Calculated properties

crystal, space group, method, remark, E_f [eV per atom], experiment
rhombohedral LaYAl₂O₆, R32, PBE, -, -3.26, -
cubic Co₂MnGe, Fm3̄m, PBEsol, -, -0.26, "formation enthalpy -127 kJ/mol (give or take 0.031, at 298 K, by direct synthesis calorimetry)"
orthorhombic ordered WSi₁.₅Ge₀.₅, Amm2, SCAN, doubtful: it includes the strain energy of another functional's geometry, -0.17, -
hexagonal Cd₃SeTe₂, P6̄m2, PBEsol, -, -0.25, -
tetragonal CoCu, P4/nmm, PBEsol, -, 0.09, -
high-temperature barium metagermanate, -, PBEsol+D3, doubtful: it includes the strain energy of another functional's geometry, -2.35, -
orthorhombic Cs₂OsCl₃Br₃, Fmm2, PBE, doubtful: it includes the strain energy of another functional's geometry, -1.14, -
trigonal Au₃Cu₃Sn₅Bi, P3m1, LAK, doubtful: it includes the strain energy of another functional's geometry, 0.10, -
monoclinic ZrPdTe₂S₂, P2/m, r2SCAN, -, -0.73, -
hexagonal ZrSiC₂, P6₃mc, r2SCAN+rVV10, -, -0.10, -
trigonal Mn₄Nb₂O₉, P3̄c1, PBE+U, -, -2.54, -
tetragonal Bi₂InN₃, I4/mmm, PBE, -, 0.63, -